{"compound": "ZnPb", "space_group": "P-6m2", "method": "PBE+D3(BJ)+SOC", "V/N [Å³ per atom]": 24.1}
{"compound": "indium lead sulfide InPbS2", "space_group": "P4/mmm", "method": "MACE-MPA-0 (machine-learned potential)", "V/N [Å³ per atom]": 25.2}
{"compound": "chromium niobium sulfide CrNbS4", "space_group": "P-6m2", "method": "DFT (LDA)", "remark": "doubtful", "V/N [Å³ per atom]": 16.4}
{"compound": "ZnAl2Se2Te2", "space_group": "C2", "method": "DFT (PBEsol)", "V/N [Å³ per atom]": 26.9}
{"compound": "intermetallic Ag4CuInSn2", "space_group": "Pm", "system": "-1% equibiaxial strain in (010)", "method": "DFT (PBEsol)", "V/N [Å³ per atom]": 19.4}
{"compound": "Ni3Fe", "space_group": "Fm-3m", "experiment": "Ni3Fe (Pm-3m): volume = 11.14 Å³/atom (diffraction)", "method": "EAM (force field)", "V/N [Å³ per atom]": 11.4}
{"compound": "scandium lead tantalum oxide ScPb2TaO6", "space_group": "C2/m", "method": "PET-OMat-S (machine-learned potential)", "V/N [Å³ per atom]": 13.7}
{"compound": "cesium platinum chloride Cs2PtCl6", "space_group": "Fm-3m", "system": "uniaxial strain ∥ [001]: +1.5%", "experiment": "unstrained Cs2PtCl6 (Fm-3m): volume = 29.41 Å³/atom (diffraction)", "method": "SevenNet-l3i5 (machine-learned potential)", "V/N [Å³ per atom]": 32.8}
{"compound": "RuO2", "space_group": "P42/mnm", "system": "-1% uniaxial strain along [001]", "experiment": "unstrained RuO2 (P42/mnm): volume = 10.45 Å³/atom (diffraction)", "method": "GFN1-xTB (tight binding)", "V/N [Å³ per atom]": 10.5}
{"compound": "CSi5", "space_group": "Imm2", "system": "at 2 GPa", "method": "DFT (PBEsol)", "V/N [Å³ per atom]": 15.9}
{"compound": "α-LiAlO2", "system": "-2.4% equibiaxial strain in (0001)", "experiment": "unstrained LiAlO2 (P41212): volume = 10.52 Å³/atom (diffraction)", "method": "PET-MAD-S 1.6 (machine-learned potential)", "V/N [Å³ per atom]": 7.6}
{"compound": "HfNb5CN5", "space_group": "P4mm", "method": "PET-OMat-S (machine-learned potential)", "V/N [Å³ per atom]": 11.3}